Within PBEsol, a rutile TiO2 supercell (8 formula units) with 1 Gd substituting for Ti and 1 F for O (lowest-energy config. found, stress = 0, SG P1, ideal rutile axes, a ≤ b) (remark: not checked against measurements) is found to have a lattice constant a of 4.822 angstrom, a unit-cell edge length b of 4.852 angstrom, a cell parameter along the c axis of 2.976 angstrom, a formula-unit volume of 34.56 Å³ and a max. cell-angle deviation from 90° of 7.0 °.

Lu-substituted GaN in the zinc blende structure, with a Lu cation site fraction of 33.3% (zero stress, one Ga32Lu16N48 special quasirandom structure (SQS)) was studied in r²SCAN+rVV10 (remark: not checked against measurements), where its a equals 4.689 angstrom.

Zn-Zr co-doped wurtzite AlN with 8.33% Zn and 8.33% Zr on the cation sites ((0001) film, equibiaxial strain 0%, one SQS realization, cell contents Al40Zn4Zr4N48) was studied in r2SCAN (remark: not checked against measurements), where its a equals 3.169 angstrom and its unit-cell edge c equals 5.020 angstrom.

Within LDA, zinc blende Al0.67Sc0.33N with Hf on 6.25% of the cation sites and compensating vacancies on 2.08% of the cation sites (stress-free, one quasi-random Al28Sc16Hf3N48 cell) (remark: not checked against measurements) is found to have an a of 4.538 angstrom.

Within PBEsol, Gd-doped rocksalt GaN with 4.17% of the cation sites substituted (zero stress, one Ga46Gd2N48 special quasirandom structure (SQS)) (remark: not checked against measurements) is found to have an a of 4.263 angstrom.

polar orthorhombic Hf0.5Zr0.5O2 (space group Pca2₁) ((101) film, equibiaxial strain +3%, one SQS realization, cell contents Hf16Zr16O64) was studied in r²SCAN+rVV10 (remark: not checked against measurements), where its a equals 5.272 angstrom, its cell parameter b equals 5.191 angstrom and its unit-cell edge c equals 5.075 angstrom.

Within LDA, Mg-substituted ZnO in the zinc blende structure, with a Mg cation site fraction of 8.33% (zero stress, one Zn44Mg4O48 special quasirandom structure (SQS)) (remark: not checked against measurements) is found to have an a of 4.492 angstrom.

Be-Zr co-doped wurtzite AlN with 12.5% Be and 12.5% Zr on the cation sites (zero stress, one Al36Be6Zr6N48 special quasirandom structure (SQS)) was studied in PBEsol (remark: not checked against measurements), where its a equals 3.164 angstrom and its unit-cell edge c equals 4.912 angstrom.

Lu8Te [P-62m] was studied in r2SCAN, where its lattice constant a equals 8.951 angstrom and its unit-cell edge length c equals 3.687 angstrom. In experiments on it, a = 9, c = 3.687 Å (diffraction).

Within r2SCAN, Li-Sc co-doped wurtzite ZnO with 8.33% Li and 8.33% Sc on the cation sites (zero stress, one Zn40Li4Sc4O48 special quasirandom structure (SQS)) (remark: not checked against measurements) is found to have an a of 3.263 angstrom and a unit-cell edge c of 5.155 angstrom.

layered hexagonal GaN co-doped with 4.17 cat% Mg and 4.17 cat% Hf, held flat (zero stress, one Ga44Mg2Hf2N48 special quasirandom structure (SQS)) was studied in r2SCAN (remark: not checked against measurements), where its a equals 3.331 angstrom and its unit-cell edge c equals 4.718 angstrom.

Mg-Ti co-doped wurtzite AlN with 25% Mg and 25% Ti on the cation sites (zero stress, one Al24Mg12Ti12N48 special quasirandom structure (SQS)) was studied in LDA (remark: not checked against measurements), where its a equals 3.213 angstrom and its unit-cell edge c equals 4.950 angstrom.